First-principles data

Task: estimate the WC result for AgKAsCl6 (space group C2, no. 5) (remark: doubtful: it includes the strain energy of another functional's geometry).
Answer: ΔEf -0.88 eV/atom

Q: What does PET-OMAD-S (machine-learned potential) give for Al2RuRh (space group Fm-3m, no. 225) (at the lattice parameters of RhCoAl2)?
A: The lowest zone-centre optic mode frequency (negative when imaginary) is 240.8 cm^-1.

Q: What does mBJ give for In2ZnSe4 (space group P-42m, no. 111)?
A: The me* is 0.20 mₑ.

Q: What does HSE06 give for Hg4CdMg2S7 (space group R3m, no. 160) (+1% isotropic strain within the (0001) plane)?
A: The lowest zone-centre optic mode frequency (negative when imaginary) is 18.98 cm^-1.

Task: estimate the r2SCAN result for Ce6IrO12 (space group R-3).
Answer: largest on-site spin moment 0.494 μB

Task: estimate the HSE06 result for TiTaMg2 (space group P4/mmm).
Answer: theoretical bandgap energy 0.00 eV

Task: estimate the GW (G0W0 from PBEsol) result for double perovskite WCdBa2O6 (space group Fm-3m, no. 225).
Answer: theoretical bandgap energy 4.64 eV

Q: What does PBEsol give for WTa3Hf2C6 (space group P-3m1, no. 164)?
A: The density of electronic states g(E) within roughly 0.4 eV on either side of the Fermi level is 0.303 states/eV per atom, the G_VRH is 220.5 GPa, the VRH-averaged elastic modulus E is 537.4 GPa, the stiffness matrix element C11 is 591.9 GPa, the stiffness matrix element C12 is 160.7 GPa and the stiffness matrix element C13 is 199.2 GPa.

Q: What does HISS give for Sn5S4Te (space group R-3m, no. 166) (at the lattice parameters of Pb5S4Te)?
A: The theoretical Eg (direct) is 0.252 eV.

Task: estimate the r2SCAN result for In4Bi3N (space group P-43m).
Answer: average volume per atom 31.4 Å^3/atom

Q: What does PBEsol give for MoKCs2BrF5 (space group I4mm, no. 107) (-3% isotropic strain within the (001) plane)?
A: The average volume per atom is 23.6 Å^3/atom.

Q: What does PBEsol+D3(BJ) give for alpha-oxygen (O) (at a pressure of 3 GPa)?
A: The total magnetic moment per atom is 1.00 μB per atom.

Task: estimate the DD-r²SCANH result for Hg2Br3I (space group Cm) (at 2 GPa).
Answer: theoretical bandgap energy 3.13 eV

Task: estimate the r2SCAN result for SnO2 (space group P3221, no. 154).
Answer: ε(0) 7.5
In the lab, SnO2 (cassiterite, P42/mnm) shows a static permittivity of 14 (natural mineral grains).

Task: estimate the PBEsol result for RbK3SeTe (space group R3m, no. 160).
Answer: transverse sound velocity vt of the polycrystalline aggregate 1.627 km/s and Debye temperature (elastic) 156.0 K

Task: estimate the PBEsol result for Sn2CdZnP2As2 (space group C2, no. 5).
Answer: ΔEf -0.12 eV/atom

Q: What does LDA give for Si4GeC3 (space group Cm)?
A: The theoretical bandgap energy is 0.00 eV.

Q: What does PBEsol give for SnLa2Te (space group R-3m, no. 166)?
A: The density of electronic states g(E) within roughly 0.2 eV on either side of the Fermi level is 0.348 states/eV per atom, the average Fermi velocity is 3.498 10⁵ m/s, the G_VRH is 25.02 GPa, the VRH-averaged elastic modulus E is 64.82 GPa, the stiffness matrix element C11 is 83.87 GPa and the stiffness matrix element C12 is 31.78 GPa.

Task: estimate the MVS result for In2HfCl2Br4 (space group C2/m).
Answer: me* 1.43 mₑ

Q: What does HSE06 give for CaP (space group P-6m2, no. 187)?
A: The theoretical bandgap energy is 1.02 eV.

Q: What does M05-2X give for VGaO4 (space group C2/m, no. 12)?
A: The theoretical Eg (direct) is 7.218 eV.

Task: estimate the PBEsol result for AlCuSeS (space group Cm, no. 8).
Answer: isotropic aggregate VP 5.031 km/s, transverse sound velocity vt of the polycrystalline aggregate 2.353 km/s and Debye temperature (elastic) 291.5 K

Task: estimate the PBEsol result for Al4GaN2P3 (space group I-4m2, no. 119) (-1.2% isotropic strain within the (001) plane).
Answer: average volume per atom 15.6 Å^3/atom

Task: estimate the HSE06 result for MoCdN2 (space group P63mc, no. 186).
Answer: ΔEf -0.02 eV/atom

Q: What does r²SCAN+rVV10 give for W2ZrS5Se (space group Cm, no. 8)?
A: The average volume per atom is 20.3 Å^3/atom.

Q: What does rVV10 give for NiPdTe4 (space group P2/m, no. 10)?
A: The lowest zone-centre optic mode frequency (negative when imaginary) is 65.69 cm^-1.

Task: estimate the HSE06 result for Bi3Mg4Rb (space group P4/mmm, no. 123).
Answer: theoretical bandgap energy 1.02 eV

Q: What does PBEsol give for AgCu3ScMg (space group R3m, no. 160)?
A: The lowest zone-centre optic mode frequency (negative when imaginary) is 80.97 cm^-1.

Task: estimate the PBEsol result for AuK2F (space group R-3m, no. 166).
Answer: stiffness matrix element C13 16.85 GPa, stiffness matrix element C33 43.06 GPa, stiffness matrix element C44 15.61 GPa, Voigt-Reuss-Hill Poisson ratio ν_VRH 0.309, isotropic aggregate VP 2.581 km/s and transverse sound velocity vt of the polycrystalline aggregate 1.356 km/s

Task: estimate the r2SCAN result for In3P2Sb (space group P-4m2) (remark: without LO-TO splitting).
Answer: highest Γ-point phonon frequency 312 cm^-1
Measurements on In3P2Sb (alloy, F-43m) find a highest zone-centre phonon of 295 cm⁻¹ (film, room-temperature Raman scattering).

Q: What does HSE06 give for Ta2W2Si7Ge (space group I4mm, no. 107)?
A: The average volume per atom is 14.1 Å^3/atom.

Task: estimate the r2SCAN result for GaAl3Sb3As (space group Pmm2).
Answer: average volume per atom 27.6 Å^3/atom